Computed values

Crystal, Symmetry, System, Method, Remark, Result, experiment
orthorhombic ordered W0.5Mo0.5S2, Pmma, -, rev-vdW-DF2, -, formation energy per atom -1.08 eV atom⁻¹, -
monoclinic ordered Hf0.5Zr0.5Br4, P2, -, DFT-r2SCAN, -, theoretical widest band gap in the vicinity of the Fermi level 3.135 eV; theoretical energy gap between occupied and unoccupied states 3.135 eV, -
orthorhombic ordered W0.5Mo0.5Te2, Pmma, "atomically thin sheet, 3 layers", rev-vdW-DF2, -, CBM depth below vacuum 3.93 eV, -
orthorhombic GeS, Pnma, -, rev-vdW-DF2, -, volume per atom 20.9 Å^3/atom, volume 20.48 Å³/atom (diffraction)
rhombohedral ordered In0.5Ga0.5Se0.75Te0.25, R3m, "Te_Se^0 defect (site 3 of 3), 32-atom cell, from the pure elements", PBE+D3, doubtful: it includes the strain energy of another functional's geometry, energy of formation 0.51 eV, -
Bi2Sb4Te9, -, "neutral Sb-on-Te antisite (site 3 of 9) in a sheet, 30-atom cell", DFT-r2SCAN, doubtful, M_tot per cell 0.929 μB; maximum local spin moment 0.115 μB, -
LaNiSnH2, P63/mmc, "(11-20) surface, 6.7 Å film", DFT-r2SCAN, -, work function 3.80 eV, -
orthorhombic Hf1 N3 Zr2, Immm, "(001)-oriented surface, 19.3 Å film", vdW-DF-cx, -, work function 2.35 eV, -
C54 TiGe2, Fddd, "(100) surface, 5.0 Å film", DFT (LDA), -, average DOS within approximately ±0.2 eV of the Fermi level 0.727 states/eV per atom, -
Ge3N4, I-43d, "neutral Ge vacancy, 28-atom cell, N-rich", DFT-PBE, -, energy of formation 7.66 eV, -
MnP-type ZrTe, -, "(100)-oriented surface, 11.1 Å film", WC, -, work function 4.59 eV, -
TiNbO4, Cmmm, "(100) surface, 13.2 Å film", DFT (LDA), -, average DOS within approximately ±0.2 eV of the Fermi level 0.513 states/eV per atom, -
orthorhombic Pd1 Si2 Ti1, Pmc2_1, -, DFT-r2SCAN, -, volume per atom 14.8 Å^3/atom, -
rhombohedral ordered LiTa0.5Nb0.5O3, R3, -, DFT-r2SCAN, -, theoretical widest band gap in the vicinity of the Fermi level 4.007 eV; theoretical energy gap between occupied and unoccupied states 4.007 eV, -
monoclinic ordered In0.5Ga0.5AlO3, Cm, -, DFT-PBEsol, -, cell parameter a 12.44 Å; cell length b 3.086 Å; unit-cell parameter c 5.843 Å, -
tetragonal Ca1 Ge2 Zn2, P4/nmm, -, DFT-PBEsol, -, formation energy per atom -0.36 eV atom⁻¹, -
monoclinic Mo1 W6, C2/m, "(110)-oriented surface, 13.0 Å film", DFT-r2SCAN, -, theoretical energy gap 0.00 eV, -
trigonal Ta1 W2, P-3m1, "(10-10)-oriented surface, 15.8 Å film", PET-MAD-S 1.6 (machine-learned potential), -, γ_surf 3.51 J/m^2, -
monoclinic ordered InTe0.75S0.25, Pm, -, HSE06+D3(BJ), -, theoretical energy gap 0.69 eV, -
α-cristobalite SiO2, -, "(001)-oriented surface, 10.6 Å film", MACE-MPA-0 (machine-learned potential), -, γ_surf 1.89 J/m^2, "SiO2 (amorphous): mean surface energy 0.259 J/m² (296 K, surface in air, HF solution calorimetry)"
hexagonal Mg2 Sc1, P6_3/mmc, "(10-10)-oriented surface, 5.5 Å film", AM05, -, average DOS within approximately ±0.2 eV of the Fermi level 1.477 states/eV per atom, -
Mo3 S4 Te2, -, "Va_Mo^0 defect (next to 3 S and 3 Te) in a sheet, 27-atom cell, from the pure elements", DFT-PBEsol, doubtful, energy of formation 5.31 eV, -
Ta2Te3S, P3m1, -, rev-vdW-DF2, -, average DOS within approximately ±0.4 eV of the Fermi level 0.602 states/eV per atom, -
rhombohedral Bi1 Li2 Nb1 O6, R-3, -, DFT-PBE, -, cell parameter a 5.266 Å; unit-cell parameter c 14.46 Å; density ρ 5.905 g/cm3; average nearest-neighbour interatomic distance 1.988 Å; shortest nearest-neighbor distance 1.969 Å, -
marcasite-type FeSe2, Pnnm, "Co_Fe defect, 1 in 8", DFT-PBEsol, doubtful, theoretical widest band gap in the vicinity of the Fermi level 0.235 eV, undoped FeSe2 (Pnnm): band gap 0.9 eV
tetragonal Cu1 Ir1, P4/mmm, "(110)-oriented surface, 15.0 Å film", DFT-PBEsol, -, average nearest-neighbour interatomic distance 2.600 Å; slab thickness d between the centres of the outermost atoms 13.13 Å; shortest nearest-neighbor distance 2.569 Å, -
cubic BaSnO3, -, -, SCAN, -, theoretical widest band gap in the vicinity of the Fermi level 1.528 eV; theoretical energy gap between occupied and unoccupied states 1.528 eV, band gap 3.1 eV (perovskite)
orthorhombic I1 In1, Cmcm, "(010)-oriented surface, 18.7 Å film", DFT-PBEsol, -, theoretical energy gap 1.17 eV, -
hexagonal Ge2 Mn6 Si2 Sn2 Y1, P6/mmm, -, DFT-r2SCAN, -, average DOS within approximately ±0.4 eV of the Fermi level 0.462 states/eV per atom; spin polarization near the Fermi level -18.23 %; maximum local spin moment 2.525 μB, -
monoclinic ordered In0.4Al0.6Sb, Cm, -, DFT-PBE, -, cell parameter a 7.818 Å; cell length b 4.514 Å; unit-cell parameter c 18.63 Å, -
SnSiO4, P21/c, -, DFT-PBEsol, -, volume per atom 9.8 Å^3/atom, -
orthorhombic Ge1 S1 Se1, Ima2, -, DFT (LDA), doubtful: it includes the strain energy of another functional's geometry, energy relative to the composition-weighted average of GeSe2 and GeS2 in their Ibam forms 3.654 meV atom⁻¹, -